DFT results

Formula  Symmetry  System  Theory  Remark  Result  experimental value
rhombohedral Hg2Mg3S2Te3  R3m, rhombohedral  -  PET-OMat-S (machine-learned potential)  without LO-TO splitting  highest phonon wavenumber at q = 0 (without LO–TO splitting) 350 cm-1  -
trigonal RbScHgBr6  P312, trigonal  -  r2SCAN meta-GGA  -  enthalpy of formation -1.62 eV per atom  -
B2 FeAl  -  -  BEEF-vdW  -  N(E) within ~0.2 eV of EF 1.167 states/eV per atom; mean magnitude of the group velocity on the Fermi surface 2.919 10⁵ m/s; DOS spin polarization near EF -76.37 %; largest on-site spin moment 0.774 μ_B  ordered moment 0 μB (for Fe)
trigonal In3Ga3S3TeSe2  P31m, trigonal  -  SCAN  doubtful: it includes the strain energy of another functional's geometry  enthalpy of formation -0.57 eV per atom  -
orthorhombic TiFe2Co2Au  Imm2, orthorhombic  -  r2SCAN meta-GGA  doubtful  average distance from Fe to its 6 nearest neighbors 2.402 Å  -
rhombohedral SrPbF4  R-3m, rhombohedral  -  PET-MAD-S 1.6 (machine-learned potential)  -  compression modulus 74 GPa  -
trigonal ordered Sn0.5Ge0.5  P-3m1, trigonal  biaxial ε∥ = -0.8%, (0001) plane  DFT (PBEsol)  -  calculated band gap 0.00 eV  -
hexagonal ZrOsSn  P-62m, hexagonal  -  DFT (PBEsol)  without LO-TO splitting  highest phonon wavenumber at q = 0 (without LO–TO splitting) 253 cm-1  -
tetragonal LaLuV2O8  I-4m2, tetragonal  +1% biaxial strain parallel to (001), zero out-of-plane strain  r2SCAN+rVV10  -  energy difference ΔE with respect to the unstrained lattice 2.393 meV atom⁻¹; ⟨σ∥⟩ (tension positive) 2.683 GPa  -
Ta2Al3Pb  Fmmm  -  r2SCAN meta-GGA  -  enthalpy of formation 0.13 eV per atom  -
tetragonal Ca2ScTaO6  P4/mmm, tetragonal  -  SevenNet-0 (machine-learned potential)  without LO-TO splitting  highest phonon wavenumber at q = 0 (without LO–TO splitting) 867 cm-1  -
CdSiP2  I-42d  +1.5% uniaxial strain along [100]  PET-OMAD-S (machine-learned potential)  without LO-TO splitting  highest phonon wavenumber at q = 0 (without LO–TO splitting) 470 cm-1  -
hexagonal NiGe  P6_3/mmc, hexagonal  cell parameters taken from NiSn  MS2  -  net magnetic moment μ 0.00 μB/atom  -
w-BN  P63mc  -1% biaxial strain in the (11-20) plane  HSE06+BSE  -  Eb (lowest direct exciton) 0.556 eV; refractive index at λ = 589 nm from the Bethe–Salpeter equation 2.189  unstrained BN (hBN, P63/mmc): exciton binding energy 149 meV (single crystal, optical absorption and cathodoluminescence); unstrained BN (zinc blende, F-43m): refractive index 2.1 (300 K, infrared)
orthorhombic Al5N2P3  Imm2, orthorhombic  -  GW (G₀W₀@r2SCAN)  -  calculated band gap 1.14 eV  -
tetragonal Ti4RhIn  P4/mmm, tetragonal  -  DFT (PBEsol)  -  N(E) within ~0.2 eV of EF 0.657 states/eV per atom; Voigt–Reuss–Hill shear modulus 62.13 GPa; E_VRH 161.5 GPa; single-crystal elastic constant C11 232.0 GPa; single-crystal elastic constant C12 86.62 GPa; single-crystal elastic constant C13 116.4 GPa  -
D022-Mn3Ga  I4/mmm, tetragonal  -  r2SCAN meta-GGA  without LO-TO splitting  highest phonon wavenumber at q = 0 (without LO–TO splitting) 257 cm-1  -
B20 PtAl  P2_13, cubic  -  HSE06 hybrid DFT  -  N(E) within ~0.4 eV of EF 0.178 states/eV per atom  -
tetragonal Pd5AgSe  P4/mmm, tetragonal  -  PET-OMat-S (machine-learned potential)  -  enthalpy of formation -0.13 eV per atom  -
HgZn4Te5  R3m  -1.5% uniaxial strain along [1-100]  Stillinger-Weber (force field)  without LO-TO splitting  highest phonon wavenumber at q = 0 (without LO–TO splitting) 277 cm-1  -
BaAu2Sn  R-3m  -  WC  -  N(E) within ~0.2 eV of EF 0.451 states/eV per atom; mean magnitude of the group velocity on the Fermi surface 6.989 10⁵ m/s  -
rhombohedral RbBrCl2  R-3m, rhombohedral  -  PBE0  -  calculated band gap 4.47 eV  -
TaSi4C4Sn  P3m1  -  PET-OMat-S (machine-learned potential)  without LO-TO splitting  highest phonon wavenumber at q = 0 (without LO–TO splitting) 879 cm-1  -
monoclinic SnPb5Si4Ge2  Cm, monoclinic  -  SCAN  -  N(E) within ~0.4 eV of EF 0.090 states/eV per atom  -